Computed values

compound; space group; case; method; remark; result; experiment
Ge2SnS2Te; P3m1; -; PET-OMAD-S (machine-learned potential); -; mean atomic volume 23.0 Å^3/atom; -
Al3PAs2; I-4m2; -; SG4; -; "harmonic mean of the directional hole effective masses 0.267 mₑ; Voigt–Reuss–Hill shear modulus 40.13 GPa; Young's modulus E in the Hill approximation 102.9 GPa; second-order elastic constant C11 141.0 GPa; second-order elastic constant C12 35.14 GPa"; -
hcp titanium; -; -1.2% isotropic strain within the (10-10) plane; r2SCAN; -; mean atomic volume 17.1 Å^3/atom; unstrained Ti (P63/mmc): volume 17.64 Å³/atom (diffraction)
BaCdCu2Zn; I-4m2; cell parameters taken from BaCdAu2Zn; r2SCAN+SOC; -; near-Fermi-level density of states (DOS, window half-width ≈ 0.2 eV) 0.453 states/eV per atom; -
In6AsP3Sb2; P1; -; r2SCAN; doubtful: the gap is so narrow that the bands may be inverted; electron effective mass 0.03 mₑ; -
TiCoSi; P-62m; -; HSE06; -; near-Fermi-level density of states (DOS, window half-width ≈ 0.2 eV) 0.356 states/eV per atom; -
YScGaN3; P3m1; +1.5% [1-100] uniaxial strain; ωB97X; -; computed band gap E_g 6.43 eV; -
gallium nitride; R3m; +1.6% isotropic strain within the (0001) plane; PBEsol; -; "strain energy E_s 7.632 meV/atom; average in-plane stress (tensile positive) 6.546 GPa"; -
Sr2MgSbAs; Cmc21; -; r2SCAN; -; "D_calc 4.163 g/cm3; average nearest-neighbour interatomic distance 2.904 Å; lattice parameter a 4.563 Å; b 17.12 Å; cell parameter along the c axis 8.093 Å; mean separation ⟨d⟩ between antimony and its 2 closest neighbors 2.987 Å"; -
Hf2ZrS2Se2Te2; C2/m; -; rVV10; -; bulk modulus K 30 GPa; -
Cs2KRbTe2; P-4m2; -; HSE06; -; mean atomic volume 55.0 Å^3/atom; -
Au2Al2SSe3; C2; -; HSE06; -; computed band gap E_g 2.72 eV; -